First-principles data

[DFT (PBEsol)] ScTaPt2Ga2 (Pmc21): formation energy = -0.75 eV/atom
[CHGNet 0.3.0 (machine-learned potential)] blue gold (In₂Au): volume = 25.0 Å³/atom; vs experiment: volume 22.91 Å³/atom (diffraction)
[HSE06@PBE] ZrHfO₄ (Pc), pressure: 12 GPa: calculated smallest direct gap = 6.272 eV
[DFT (PBE)] TaLiS2 (P63/mmc): volume = 18.8 Å³/atom
[DFT (PBEsol)] Sn₂ZrSr₃O₉ (P3̄m1) (remark: doubtful: it includes the strain energy of another functional's geometry): formation energy = -2.69 eV/atom
[r2SCAN meta-GGA] TiNbMo2N4 (Cm): volume = 10.2 Å³/atom
[GFN1-xTB (tight binding)] GaAs (P6₃/mmc), pressure: 4 GPa: volume = 18.7 Å³/atom; vs experiment: GaAs (F-43m) at ambient pressure: volume 22.59 Å³/atom (diffraction)
[PET-OMat-S (machine-learned potential)] CdZnSeTe (P3m1), +1.5% biaxial strain in the (10-10) plane: volume = 30.2 Å³/atom
[MACE-MPA-0 (machine-learned potential)] PbZr₂SiO₈ (I4̄m2): volume = 12.9 Å³/atom
[HSE06 hybrid DFT] Ba3Zr2SnO9 (P4/mmm): calculated smallest direct gap = 4.101 eV
[r2SCAN meta-GGA] GaIn₂N₃ (P3m1), -1.5% biaxial strain parallel to (0001): calculated band gap = 0.33 eV
[DFT (PBE)] CoMn₄B₂P (I4/mcm): formation energy = -0.44 eV/atom